Measurements on PaBr5 (P21/c) find a formation enthalpy of -864.9 kJ/mol (298 K, solution calorimetry). With r2SCAN+rVV10, we obtain for PaBr5 [P21/c] a ΔH_f of -1.56 eV/atom.

With r2SCAN+rVV10, we obtain for monoclinic PuBr2Cl5 [C2/m, No. 12] a ΔH_f of -1.22 eV/atom.

Calculations on InMo2O7F [P2/c] with r2SCAN meta-GGA yield a ΔH_f of -2.15 eV/atom.

Calculations on triclinic C28H40B2N8Ni [P-1, No. 2] with r2SCAN+rVV10 yield a ΔH_f of -0.09 eV/atom.

Calculations on orthorhombic Ba2Ge5N8 [Pmn21, No. 31] with r2SCAN meta-GGA yield a ΔH_f of -0.50 eV/atom.

Calculations on triclinic Hf15SiO32 [P1, No. 1] with r2SCAN meta-GGA yield a ΔH_f of -3.71 eV/atom.

Calculations on monoclinic Ca2Ru3B5 [C2, No. 5] with r2SCAN meta-GGA yield a ΔH_f of -0.47 eV/atom.

With r2SCAN meta-GGA, we obtain for tetragonal InHfRuO6 [P42nm, No. 102] a ΔH_f of -2.14 eV/atom.